First-principles data

DFT-PBE gives β-Sn (2 GPa) a density of states within about 0.2 eV of the Fermi level of 0.478 states/eV per atom, a mean Fermi velocity of 12.73 10⁵ m/s, a Drude plasma energy (mean over directions) of 9.117 eV, a Drude plasma energy (in the basal plane) of 9.412 eV, a Drude plasma energy (along c) of 8.495 eV and a resistivity times mean free path, ρλ (mean over directions) of 8.258 10⁻¹⁶ Ω m².

DFT-PBEsol predicts that IrCuAl$_{2}$ intermetallic [P4/mmm] has a density of states within about 0.2 eV of the Fermi level of 0.271 states/eV per atom, a shear modulus (Hill average) of 81.81 GPa, a Young's modulus (Hill average) of 213.2 GPa, an elastic constant C11 of 265.3 GPa, an elastic constant C12 of 134.5 GPa and an elastic constant C13 of 152.5 GPa.

DFT-r2SCAN predicts that NiAg$_{2}$Al intermetallic [F$\bar{4}$3m] has a density of states within about 0.2 eV of the Fermi level of 0.398 states/eV per atom, a mean Fermi velocity of 8.895 10⁵ m/s, a shear modulus (Hill average) of 13.94 GPa, a Young's modulus (Hill average) of 40.44 GPa, an elastic constant C11 of 135.9 GPa and an elastic constant C12 of 135.1 GPa.

DFT-PBEsol gives In [I4/mmm] a density of states within about 0.2 eV of the Fermi level of 0.448 states/eV per atom, a mean Fermi velocity of 15.11 10⁵ m/s, a Drude plasma energy (mean over directions) of 10.72 eV, a Drude plasma energy (in the basal plane) of 10.88 eV, a Drude plasma energy (along c) of 10.38 eV and a resistivity times mean free path, ρλ (mean over directions) of 6.974 10⁻¹⁶ Ω m². Experimentally, it has a plasma energy of 10.9 eV (unrestricted Drude plus two-Lorentz fit).

DFT-PBEsol predicts that RbIn intermetallic [Fd$\bar{3}$m] (remark: doubtful) has a density of states within about 0.2 eV of the Fermi level of 0.165 states/eV per atom.

DFT-PBEsol predicts that HfZrN$_{2}$ (hafnium zirconium nitride) [R3m] has a density of states within about 0.2 eV of the Fermi level of 0.337 states/eV per atom, a mean Fermi velocity of 6.356 10⁵ m/s, a shear modulus (Hill average) of 83.15 GPa, a Young's modulus (Hill average) of 218.8 GPa, an elastic constant C11 of 314.8 GPa and an elastic constant C12 of 143.3 GPa.

DFT-PBE predicts that TaAl$_{3}$ intermetallic [I4/mmm] (using the HfAl$_{3}$ cell parameters) has a density of states within about 0.2 eV of the Fermi level of 0.201 states/eV per atom and a mean Fermi velocity of 3.532 10⁵ m/s.

DFT-PBE gives C15 V$_{2}$Ta (2 GPa) a density of states within about 0.2 eV of the Fermi level of 1.357 states/eV per atom.

DFT-r2SCAN predicts that hcp Hf (under biaxial strain of +2% in the (0001) plane) has a density of states within about 0.2 eV of the Fermi level of 0.659 states/eV per atom, a mean Fermi velocity of 4.793 10⁵ m/s, a Drude plasma energy (mean over directions) of 4.329 eV, a Drude plasma energy (in the basal plane) of 4.341 eV, a Drude plasma energy (along c) of 4.303 eV and a resistivity times mean free path, ρλ (mean over directions) of 13.94 10⁻¹⁶ Ω m².

revTPSS gives CaPd$_{2}$As$_{2}$ (calcium palladium arsenide) [I4/mmm] a density of states within about 0.2 eV of the Fermi level of 0.359 states/eV per atom.